First-principles data

compound; symmetry; system; theory; remark; result; experiment
Sc2Ni3Si; P63/mmc; neutral nickel monovacancy, 36-atom supercell; DFT-PBEsol; -; density of states within about 0.4 eV of the Fermi level 0.642 states/eV per atom; -
Ag8Cu (0001) surface; P-31m; 20.8-Å-thick slab; BEEF-vdW; -; density of states within about 0.2 eV of the Fermi level 0.278 states/eV per atom; -
Ni2InSnBi2; P42/mcm; -; BEEF-vdW; -; density of states within about 0.4 eV of the Fermi level 0.509 states/eV per atom; -
ZrSnS3Se; Pmn21; neutral Sn interstitial, 24-atom cell; HSE06+D3(BJ); -; "calculated widest gap near the Fermi level 0.214 eV; calculated gap between filled and empty levels 0.000 eV"; -
CaPtPb2O6; Cmmm; neutral H interstitial, 30-atom cell; DFT-r2SCAN; -; density of states within about 0.4 eV of the Fermi level 0.090 states/eV per atom; -
Zn3Hg5Se4Te4; Cm; -; MS1; doubtful: it includes the strain energy of another functional's geometry; formation energy -0.31 eV/atom; -
ordered WS1.4Se0.6; Cm; -; r2SCAN+D3(BJ); -; hole mass (harmonic mean over directions) 0.704 m_e; WS1.4Se0.6 (hexagonal monolayer, P63/mmc): hole mass 0.5 m_e (monolayer, nano-ARPES)
Ba2Pt6AlP; R-3m; -; MACE-MPA-0 (machine-learned potential); -; formation energy -0.81 eV/atom; -